First-principles data

formula & space group & case & theory & remark & result & experimental value \\
\hline
W3ReS8 & P-6m2, hexagonal & - & WC & - & N(E) within ~0.4 eV of EF 0.243 states/eV per atom & - \\
NbRuCo2 & Pmm2 & - & DFT (PBE) & - & N(E) within ~0.4 eV of EF 1.053 states/eV per atom & - \\
Mn2CuAl & Pmmm, orthorhombic & - & DFT (PBEsol) & - & formation enthalpy 0.01 eV per atom & - \\
SnHfSi2O8 & Pmmm & - & DFT (LDA) & - & calculated minimum vertical band gap 1.995 eV & - \\
Lu2Co3Si5 & Ibam, orthorhombic & - & PET-OMat-S (machine-learned potential) & - & mean atomic volume 14.4 Å³ per atom & - \\
CoPt3Si4 & I4mm & - & MACE-MPA-0 (machine-learned potential) & - & Hill-averaged shear modulus GH 73.06 GPa; Hill Young's modulus EH 195.7 GPa; elastic stiffness constant C11 296.0 GPa; elastic stiffness constant C12 130.8 GPa; elastic stiffness constant C13 146.9 GPa; elastic stiffness constant C33 415.2 GPa & - \\
ordered Hf0.5Ti0.5N & P-6m2, hexagonal & - & DFT (LDA) & - & mean atomic volume 10.2 Å³ per atom & - \\
rutile-type silicon(IV) oxide & - & -1.5% uniaxial strain parallel to [100] & BKS (force field) & - & strain energy 2.803 meV atom⁻¹; σ (uniaxial, tension positive) -7.865 GPa & - \\
α-tungstic oxide & P4/ncc, tetragonal & - & revTPSS & - & mean atomic volume 13.9 Å³ per atom & volume = 13.74 Å³/atom (diffraction) \\
Ti3Nb2Cr3N8 & Pm, monoclinic & +3.6% (010) biaxial strain, out-of-plane dimension fixed & DFT (PBEsol) & - & N(E) within ~0.4 eV of EF 0.451 states/eV per atom; spin polarization near the Fermi level 0.74 %; largest on-site spin moment 2.050 Bohr magnetons; strain energy 45.23 meV atom⁻¹; mean in-plane stress σ∥ (positive = tensile) 19.82 GPa & - \\
MgCo6P4 & P-6m2 & - & DFT (r2SCAN) & - & mean atomic volume 11.1 Å³ per atom & volume = 11.62 Å³/atom (diffraction) \\
Ni4MgGe & P-6m2, hexagonal & pressurized to 10 GPa & DFT (PBE) & - & N(E) within ~0.2 eV of EF 0.594 states/eV per atom & - \\
EuCo2As2 & I4/mmm, tetragonal & - & DFT (PBE) & - & magnetic moment 1.67 μB/atom & saturation moment per atom = 1.408 μB (body-centered tetragonal ThCr2Si2 type, 2 K, high-field magnetization) \\
alpha-Sr2CrO4 & - & - & revPBE & - & N(E) within ~0.2 eV of EF 0.396 states/eV per atom; spin polarization near the Fermi level 99.54 %; largest on-site spin moment 1.817 Bohr magnetons & - \\
HfSSe & - & freestanding sheet, uniaxially strained by +0.8% along a shortest lattice vector & DFT (PBEsol) & without LO-TO splitting & highest Γ-point phonon frequency 308 cm^-1 & - \\
ordered Hf0.25Zr0.25Ti0.5O2 & Pm, monoclinic & -0.75% uniaxial strain parallel to [010] & DFT (PBEsol) & doubtful & hole conductivity effective mass (directional harmonic mean) 7.077 m₀ & - \\
cubic caesium lead fluoride & Pm-3m, cubic & biaxially strained by +2% in the (001) plane & WC & - & calculated band gap 2.82 eV & - \\
nickel monoxide & Fm-3m, cubic & pressurized to 10 GPa & DFT (PBE) & doubtful & unit cell dimension a 4.101 Å; calculated density 7.194 g/cm³; ⟨dNN⟩ 2.050 Å; shortest O nearest-neighbour distance 2.050 Å; largest O–ligand distance in the first coordination shell 2.050 Å; relative volume variation -4.264 % & NiO (Fm-3m) at ambient pressure: density = 6.67 g/cm³ (slightly nickel-deficient); NiO (rock-salt, Fm-3m) at ambient pressure: a = 4.177 Å \\
GeSc2Se4 & I-4m2, tetragonal & - & DFT (PBE) & - & formation enthalpy -1.20 eV per atom & - \\
ordered CrICl0.5Br1.5 & - & freestanding sheet, under an in-plane biaxial strain of +1% & PBEsol+U & - & magnetic moment 0.75 μB/atom & - \\
Ga6P3As2Sb & Cm, monoclinic & +2% (010) biaxial strain, out-of-plane dimension fixed & GFN1-xTB (tight binding) & - & strain energy 8.533 meV atom⁻¹; mean in-plane stress σ∥ (positive = tensile) 2.728 GPa & - \\
Al2AsP & P3m1 & - & DFT (PBE) & - & calculated density 2.995 g/cm³; ⟨dNN⟩ 2.412 Å; unit cell dimension a 3.964 Å; unit cell dimension c 6.512 Å; average nearest-neighbor distance at the 4-coordinate P site 2.406 Å & - \\
Sn2Si3CGe4 & Imm2, orthorhombic & biaxially strained by +1% in the (001) plane & vdW-DF & - & N(E) within ~0.2 eV of EF 0.111 states/eV per atom; strain energy 1.691 meV atom⁻¹; mean in-plane stress σ∥ (positive = tensile) 1.081 GPa & - \\
BiPb2TaO6 & Fm-3m, cubic & - & DFT (PBE) & without LO-TO splitting & highest Γ-point phonon frequency 802 cm^-1 & - \\